Calculated properties

a fit to the RPA's screening (on r²SCAN's bands) run on CdSiAsP (No. 24) finished: range-separation parameter of the model dielectric function = 1.22 Å⁻¹
r²SCAN with spin-orbit coupling in second variation run on FeCo3Ni3 (No. 176) finished: orbital moment m_L of the most magnetic atom calculated with r²SCAN = 0.051 μB
r²SCAN+rVV10 run on Zn3Te2Se (No. 9) finished: mass density = 5.62 g/cc, formation energy ΔE_cp relative to the most competing phases = 13 meV atom⁻¹, E_coh per atom = 2.75 eV per atom
DFT-r2SCAN run on MgTeO4 (No. 14) finished: bulk modulus B_0 = 148 GPa
DFT-r2SCAN run on L12 CrPt3 (Pm-3m) finished: cell volume per atom = 14.8 A^3/atom [experimental value: volume 14.52 Å³/atom (diffraction)]
DFT-r2SCAN run on ZrNb2O6 (P42/mnm) finished: largest local moment = 0.48 μB, μ_0M_s = 0.21 T, abs(P(E_F)) = 98 %, FM stabilisation energy against the most favourable competing order = 34.9 meV per magnetic atom
DFT-r2SCAN run on Cs2Na(CO3)F (No. 5) finished: formation energy per atom = -2.08 eV per atom
AFQMC on cohesion (against r²SCAN+rVV10) run on ZnAlSbTe (No. 25) finished: ΔE_coh (AFQMC − DFT) = -0.09 eV per atom
DFT-r2SCAN run on Hf2Mo2C3 (No. 166) finished: G = 132 GPa, Young's modulus = 339 GPa
DFT-r2SCAN run on AgMgGaSe3 (No. 9) finished: formation energy per atom = -0.83 eV per atom
DFT-r2SCAN run on Mn3Nb6O11 (No. 164), (0001) face finished: E_surf = 1.20 J/m2
DFT-HSE06 run on Ag2O3 (No. 43) finished: calculated E_gap = 1.75 eV
DFT-HSE06 run on MgPt3O6 (No. 65) finished: calculated minimum direct band gap = 1.37 eV
DFT-r2SCAN run on Ce5Ga2Ge (No. 140) finished: mass density = 7.05 g/cc, formation energy ΔE_cp relative to the most competing phases = 13 meV atom⁻¹, E_coh per atom = 4.25 eV per atom, DOS(E_F) = 1.22 per eV per atom
DFT-r2SCAN run on Sr3Ga4O9 (No. 2) finished: total magnetic moment per atom = 0.00 μB/atom
DFT-r2SCAN run on LiCo2Ni8 (No. 12) finished: cell volume per atom = 10.6 A^3/atom